Simulation summary

- ZnCd2MgS3O (space group Pm): MACE-MPA-0 (machine-learned potential) cell volume per atom 21.1 Å3/atom
- TiTa2Mn (space group P4/mmm): DFT-r2SCAN cell volume per atom 15.8 Å3/atom
- HfCd3Mg3O8 (space group C2/m): DFT-r2SCAN (remark: doubtful) hole eff. mass (directional harmonic avg.) 0.757 m_0
- HfSn2O4 (space group P42/mbc), cell parameters taken from Sn2TiO4: DFT-PBEsol calculated electronic band gap 1.27 eV
- indium(III) antimonide (space group P4/nmm): r2SCAN+rVV10 DOS within ~0.2 eV of E_F 0.261 states/eV per atom
- ThNa2As2 (space group P-3m1): DFT-PBEsol static dielectric constant 21.7
- zinc-blende nickel mononitride: DFT-PBEsol (remark: without LO-TO splitting) ω_max(Γ) 556 cm^-1
- Mo4Nb3 (space group R-3m): DFT-PBEsol DOS within ~0.2 eV of E_F 0.523 states/eV per atom, Voigt–Reuss–Hill shear modulus 96.13 GPa, Hill Young's modulus E_H 254.2 GPa, c11 367.0 GPa, c12 165.1 GPa, c13 192.3 GPa
- Cd3AsBr2Cl (space group Pm): DFT-r2SCAN E_f -0.84 eV atom⁻¹
- CrRh (space group Pmma): MS-B86bl E_f 0.01 eV atom⁻¹
- MgCuAs (space group P4/nmm): DFT-PBEsol cell volume per atom 16.2 Å3/atom; vs experiment: volume = 16.31 Å³/atom (diffraction)
- AlFeMnMo (space group P4mm), biaxial ε_∥ = +2.4%, (100) plane: DFT-r2SCAN DOS within ~0.2 eV of E_F 0.376 states/eV per atom, average v_F 2.805 10⁵ m/s, E_strained − E_unstrained 18.88 meV/atom, average in-plane stress (tensile positive) 9.953 GPa
- CsGeTlCl6 (space group P312): DFT-r2SCAN (remark: without LO-TO splitting) ω_max(Γ) 243 cm^-1
- Ni2PdFeB2 (space group Fmm2): DFT-PBEsol (remark: not the ground state) cell volume per atom 9.4 Å3/atom
- SnSi4O9 (space group C2): vdW-DF2 cell volume per atom 11.9 Å3/atom
- CdAlAsSe (space group R3m): PBEsol on HSE06 bands + spin-orbit coupling electron mobility averaged over all directions at 300 K 1233 cm²/Vs, electron mobility perpendicular to the c axis at 300 K 1181 cm²/Vs, electron mobility parallel to c at 300 K 1338 cm²/Vs, average electron mobility in the strained plane at 300 K 1181 cm²/Vs, mobility of electrons along the normal to the strained plane at T = 300 K 1338 cm²/Vs, Tr(μ_h)/3 at T = 300 K 138.7 cm²/Vs
- V6Zn2C (space group Immm), on the lattice of V6Al2C: DFT-HSE06 DOS within ~0.2 eV of E_F 0.280 states/eV per atom
- InSbCl6 (space group P312): rVV10 hole eff. mass (directional harmonic avg.) 1.387 m_0, Voigt–Reuss–Hill shear modulus 5.75 GPa, Hill Young's modulus E_H 15.08 GPa, c11 29.79 GPa, c12 14.34 GPa
- Pt6SnPb5 (space group R32), -1.5% biaxial strain in the (0001) plane: rev-vdW-DF2 DOS within ~0.4 eV of E_F 0.474 states/eV per atom, E_strained − E_unstrained 5.195 meV/atom, average in-plane stress (tensile positive) -2.552 GPa
- YNa2RbCl6 (space group R3): PET-OMAD-S (machine-learned potential) Voigt–Reuss–Hill shear modulus 6.28 GPa, Hill Young's modulus E_H 16.74 GPa, c11 25.46 GPa, c12 14.29 GPa, c13 11.93 GPa, c33 24.11 GPa
- GaIn5AsPSb4 (space group Cm), +1% strain applied along the [100] axis: DFT (LDA) E_strained − E_unstrained 0.483 meV/atom, uniaxial stress σ (positive in tension) 0.518 GPa
- SnAg4Ni (space group C2/m): DFT (LDA) (remark: doubtful: it includes the strain energy of another functional's geometry) E_f 0.08 eV atom⁻¹
- Zn2HgTe3 (space group Imm2): DFT-HSE06 E_f -0.50 eV atom⁻¹
- IrRuTi4Si4 (space group C2/m): optB88-vdW DOS within ~0.4 eV of E_F 0.763 states/eV per atom, ΔE_mix vs. Immm Ti2IrSi2 and Immm Ti2RuSi2 -0.192 meV/atom
- Cr2Mn (space group Cmcm), -1.6% biaxial strain in the (010) plane: DFT-HSE06 cell volume per atom 10.7 Å3/atom
- Ga3InP3Sb (space group P3m1): DFT-r2SCAN cell volume per atom 23.7 Å3/atom
- ZrHfCa2O6 (space group C2/m): DFT (LDA) CBM effective mass 0.71 m_0
- SrY2O4 (space group Cmcm): PET-OMAD-S+D3(BJ) (machine-learned potential) (remark: without LO-TO splitting) ω_max(Γ) 607 cm^-1
- kesterite Cu2ZnSnSe4 (space group I-4): r2SCAN+D3(BJ) cell volume per atom 22.7 Å3/atom; vs experiment: Cu2ZnSnSe4 (I-42m): volume = 22.93 Å³/atom (diffraction)
- Mn8CN (space group Fm-3m): DFT-HSE06 DOS within ~0.2 eV of E_F 0.484 states/eV per atom, spin polarization P close to the Fermi level -76.82 %, c11 92.09 GPa, c12 100.3 GPa, c44 66.34 GPa, highest spin moment of any atom 4.309 μB
- TiZrHfTeSe5 (space group P1): rVV10 lowest q = 0 optical phonon frequency ν_opt (minus sign if imaginary) 56.47 cm^-1
- Cu2Pt3Ni3Co4 (space group I4/mmm): PBEsol+SOC DOS within ~0.4 eV of E_F 1.063 states/eV per atom, highest spin moment of any atom 1.776 μB, maximum absolute local orbital moment 0.097 μB